Simulation summary

Task: estimate the MACE-MPA-0+D3(BJ) (machine-learned potential) result for C<sub>12</sub>H<sub>10</sub>Br<sub>2</sub>ZnN<sub>2</sub>O<sub>4</sub> (#2).
Answer: formation enthalpy -0.49 eV/atom

Task: estimate the r²SCAN+D3(BJ) result for C<sub>4</sub>H<sub>6</sub>As<sub>10</sub> (#14).
Answer: formation enthalpy 0.49 eV/atom

Q: What does mBEEF give for HoY<sub>2</sub>O<sub>4</sub>I (#123)?
A: The hole effective mass (harmonic mean over directions) is 1.163 m0 and the maximum site-projected spin moment is 3.835 μ_B.

Task: estimate the DFT-r2SCAN result for In3S4 (Cmmm) (-2% uniaxial strain along [010]).
Answer: average DOS within approximately ±0.2 eV of the Fermi level 0.134 states/eV per atom and uniaxial stress (+ tensile, − compressive) -2.218 GPa

Task: estimate the EAM (force field) result for Co2PdPt2 (C2/m) (remark: without LO-TO splitting).
Answer: maximum zone-center phonon frequency (no LO-TO splitting) 248 1/cm

Q: What does WC give for Ge<sub>6</sub>Si<sub>5</sub>C<sub>5</sub> (#8)?
A: The calculated energy gap is 0.00 eV.

Q: What does DFT (LDA) give for CoNiCl<sub>6</sub> (#162) (+1% uniaxial strain parallel to [0001])?
A: The magnetic moment is 0.13 μ_B/atom.

Task: estimate the DFT-r2SCAN result for MnPt<sub>7</sub> (#166).
Answer: G<sub>Hill</sub> 75.04 GPa, E<sub>Hill</sub> 204.6 GPa, elastic tensor component C<sub>11</sub> 360.5 GPa, elastic tensor component C<sub>12</sub> 203.3 GPa, elastic tensor component C<sub>13</sub> 189.4 GPa and elastic tensor component C<sub>33</sub> 362.8 GPa

Q: What does PET-OMAD-S (machine-learned potential) give for Cs<sub>2</sub>CaCu<sub>2</sub>S<sub>4</sub> (#12)?
A: The formation enthalpy is -0.99 eV/atom.

Task: estimate the DFT (LDA) result for NpAu2Ge2 (I4/mmm) (remark: not the ground state).
Answer: average DOS within approximately ±0.2 eV of the Fermi level 2.221 states/eV per atom, near-E<sub>F</sub> spin polarization 88.46 % and maximum site-projected spin moment 3.746 μ_B

Task: estimate the GLLB-SC result for Sb<sub>2</sub>S<sub>3</sub> (#167).
Answer: electron effective mass m* 0.40 m0

Q: What does MS2 give for wurtzite ZnSe (initially wurtzite) (remark: doubtful: it includes the strain energy of another functional's geometry)?
A: The energy per atom referenced to form 1 in space group P63mc is 3.49 meV atom⁻¹.

Q: What does rev-vdW-DF2 give for BSe (#225)?
A: The calculated energy gap is 0.00 eV.

Q: What does DFT-PBEsol give for Fe<sub>2</sub>WCSn (#123) (+2% (001) biaxial strain)?
A: The length of lattice vector a is 4.007 Å, the cell length c is 4.073 Å, the theoretical density is 10.83 g/cm³, the mean nearest-neighbour distance is 2.176 Å, the d<sub>min</sub>(C–first shell) is 2.003 Å and the longest C bond length in the first coordination shell is 2.036 Å.

Q: What does DFT-r2SCAN give for ZrTa<sub>2</sub>Ti<sub>3</sub>Ge<sub>2</sub>Si (#38)?
A: The average DOS within approximately ±0.2 eV of the Fermi level is 0.310 states/eV per atom.

Q: What does DFT-HSE06 give for Co<sub>3</sub>Sn<sub>2</sub>AgIn<sub>2</sub> (#160) (remark: doubtful: the cell isn't fully relaxed)?
A: The average DOS within approximately ±0.2 eV of the Fermi level is 0.336 states/eV per atom, the near-E<sub>F</sub> spin polarization is -10.54 % and the maximum site-projected spin moment is 2.012 μ_B.

Task: estimate the MS2 result for Ti<sub>2</sub>Co<sub>6</sub>B (#225).
Answer: average DOS within approximately ±0.2 eV of the Fermi level 0.231 states/eV per atom, near-E<sub>F</sub> spin polarization -79.90 % and maximum site-projected spin moment 0.702 μ_B

Q: What does DFT-HSE06 give for ZnAl<sub>2</sub>B<sub>6</sub> (#194)?
A: The calculated energy gap is 0.00 eV.

Q: What does PBE0 give for AgScSiSe<sub>4</sub> (#82)?
A: The volume per atom is 26.3 Å³/atom.

Task: estimate the PET-OMAD-S (machine-learned potential) result for Cd<sub>2</sub>SnSe<sub>3</sub>S (#8) (ordered Cm structure with 50% unlike-atom pairs).
Answer: formation enthalpy -0.42 eV/atom

Q: What does DFT-HSE06 give for ZnGeF<sub>6</sub> (#163)?
A: The calculated minimum direct energy gap is 7.138 eV and the median photon energy hν for optical transitions is 16.71 eV.

Task: estimate the rev-vdW-DF2 result for TiSn<sub>2</sub>S<sub>2</sub>Te<sub>2</sub>Se<sub>2</sub> (#12) (-1% (100) biaxial strain).
Answer: volume per atom 25.8 Å³/atom

Q: What does SevenNet-l3i5 (machine-learned potential) give for Sr<sub>2</sub>Ta<sub>2</sub>O<sub>7</sub> (#36) (-0.75% uniaxial strain parallel to [010])?
A: The E<sub>strained</sub> − E<sub>unstrained</sub> is 0.423 meV atom⁻¹ and the uniaxial stress (+ tensile, − compressive) is -1.107 GPa.

Task: estimate the DFT-HSE06 result for luzonite Cu<sub>3</sub>AsS<sub>4</sub>.
Answer: calculated energy gap 0.79 eV
When it is measured, the band gap is 1.2 eV.